Within SevenNet-0 (machine-learned potential), ordered Sr0.5Ca0.5AuBi [P3m1] (1/1 SL) is found to have a volume of 28.4 Å³/atom. Within DFT (PBEsol), Rh3Ir [P6_3/mmc] is found to have a volume of 13.7 Å³/atom. Within SevenNet-0 (machine-learned potential), Pt5Ru [Cmmm] is found to have a volume of 15.5 Å³/atom. Within PET-OMAD-S (machine-learned potential), Hf2CuPd [Pmm2] (3/3 SL) is found to have a volume of 17.1 Å³/atom. Within HSE06 hybrid DFT, Ba2ZrTiO6 [Cmcm] (2 + 2 superlattice) is found to have a volume of 13.6 Å³/atom. Within MS-PBEl, CeSnO4 [P4/mmm] (1/1 SL) is found to have a volume of 12.4 Å³/atom. Within DFT (PBEsol), tetragonal scheelite bismuth vanadate is found to have a volume of 12.6 Å³/atom. In experiments on BiVO4 (Pbcn), the volume is 13.51 Å³/atom (diffraction). Within PET-MAD-S 1.6 (machine-learned potential), MoPt2-type VPt2 [Immm] is found to have a volume of 14.4 Å³/atom. In experiments on it, the volume is 14.39 Å³/atom (diffraction). anatase titanium dioxide [I4_1/amd] was studied in HSE06 hybrid DFT, where its volume equals 11.3 Å³/atom. As measured, TiO2 (I41/amd) has a volume of 11.35 Å³/atom (298 K, diffraction). Within r2SCAN meta-GGA, CaYPd4Si2P2 [Pmn2_1] (2/2 SL) is found to have a volume of 16.8 Å³/atom. CdTi2C [R-3m] was studied in r2SCAN meta-GGA, where its volume equals 14.9 Å³/atom. Within HSE06 hybrid DFT, KInAs [C2/m] is found to have a volume of 31.3 Å³/atom. Within DFT (PBEsol), Au2Ga [I4/mmm] is found to have a volume of 16.7 Å³/atom. When Au2Ga (Cmc21) is measured, the volume is 16.81 Å³/atom (diffraction). Nb6CoRh [Pm-3] (1/1 SL) was studied in HSE06 hybrid DFT, where its volume equals 16.4 Å³/atom. Within DFT (PBEsol), NbMoRu2Co2 [P-3m1] (2/2 SL) is found to have a volume of 13.1 Å³/atom. Ti6AlSn [P-6m2] (1 + 1 superlattice) was studied in r2SCAN meta-GGA, where its volume equals 17.3 Å³/atom. Within SevenNet-l3i5 (machine-learned potential), Sr3Ca3Zn2 [Pmma] (2 + 2 superlattice) is found to have a volume of 38.8 Å³/atom. wurtzite gallium arsenide was studied in r2SCAN+rVV10, where its volume equals 22.5 Å³/atom. As measured, GaAs (F-43m) has a volume of 22.59 Å³/atom (diffraction). Ta3Rh [Pm-3n] was studied in DFT (PBEsol), where its volume equals 16.7 Å³/atom. NbMoCN [P-3m1] (2 + 2 superlattice) was studied in vdW-DF, where its volume equals 11.1 Å³/atom. Within r2SCAN meta-GGA, Y3ZnN [Pm-3m] is found to have a volume of 21.6 Å³/atom. CoRuNiAl [P4/nmm] (1/1 SL) was studied in SevenNet-0 (machine-learned potential), where its volume equals 12.3 Å³/atom. SrIrO3 [Cmcm] was studied in SevenNet-l3i5 (machine-learned potential), where its volume equals 12.7 Å³/atom. chalcopyrite copper indium diselenide [I-42d] was studied in AM05, where its volume equals 25.0 Å³/atom. In the lab, CuInSe2 (I-42d) shows a volume of 24.30 Å³/atom (293 K, diffraction). MgAt2 [I-42d] was studied in r2SCAN+SOC, where its volume equals 46.1 Å³/atom. Within DFT (PBEsol), calcium stannate (CaSnO3) [Cmcm] is found to have a volume of 12.1 Å³/atom. In experiments on CaSnO3 (Pm-3m), the volume is 10.97 Å³/atom (diffraction). CaCdGa3 [I-4m2] was studied in DFT (PBEsol), where its volume equals 20.5 Å³/atom. Within PET-OMat-S (machine-learned potential), YScN2 [P4/mmm] (3/3 SL) is found to have a volume of 13.2 Å³/atom. CsRbCd2SbBi [Pma2] (2/2 SL) was studied in DFT (PBEsol), where its volume equals 35.3 Å³/atom. Within HSE06 hybrid DFT, TiGeO4 [P-42_1m] (2/2 SL) is found to have a volume of 9.8 Å³/atom. Within DFT (PBEsol), In2NbVO8 [Amm2] (1/1 SL) is found to have a volume of 14.1 Å³/atom. Within DFT (PBEsol), Nb2NiPt [Pmm2] (3/3 SL) is found to have a volume of 14.9 Å³/atom.